Simulation summary

## B₂CS (space group #160), (112̄0) face, 4.3 Å thick
GGA-PBEsol results
surface energy σ: 1.58 J/m²

## In₂AlSb₃ (space group #156)
r²SCAN results
a: 4.546 Å
unit cell dimension c: 11.14 Å

## Y2TaNbO8 (space group C2)
GGA-PBEsol results
longitudinal sound speed in the polycrystalline material: 6.218 km s⁻¹
aggregate shear-wave velocity VS: 3.312 km s⁻¹
elastic-constant Debye temperature TD: 480.3 K

## HfZrSiGeO₈ (space group #119)
HSE06@PBE results
theoretical band gap Eg: 6.85 eV

## Ti2TaNbO8 (space group Immm)
RPBE results
remark: doubtful
volume: 11.6 Å³/atom

## 4H-cadmium diiodide (space group #186), two-dimensional structure, 2L
HSE06@PBE results
theoretical band gap Eg: 3.17 eV
lab value: CdI2 (P63mc): band gap = 3.2 eV (an indirect gap, at an unstated temperature, by optical absorption, on a single crystal)

## magnesium metasilicate, (100)-cut slab, thickness t ≈ 10 Å (ordered-cell indices), Ti substitution at the outermost Si sites
GGA-PBEsol results
ionisation energy: 6.87 eV

## SrPtGe₃ (space group #107), (100) face, 6.7 Å thick
GGA-PBEsol results
mean nearest-neighbor separation: 2.627 Å
film thickness t from the outermost nuclear positions: 4.701 Å
shortest nearest-neighbor distance: 2.430 Å

## NbW₃S₅Se₃ (space group #8), two-dimensional structure, 1L
GGA-PBE results
remark: doubtful: it includes the strain energy of another functional's geometry
formation energy from the elements: -0.80 eV/atom

## Al₂TeSe, two-dimensional structure
HSEsol results
remark: doubtful
ionisation energy: 6.06 eV

## FeCo₃PtNi₃ (space group #115)
MACE-MPA-0 (machine-learned potential) results
volume: 11.7 Å³/atom

## 2H-MoS2 (space group P63/mmc), neutral S vacancy, under +2% of biaxial strain in the (0001) plane, 24-atom cell
HSE results
theoretical width of the largest electronic gap close to EF: 0.484 eV
theoretical HOMO-LUMO energy gap ΔEHL: 0.484 eV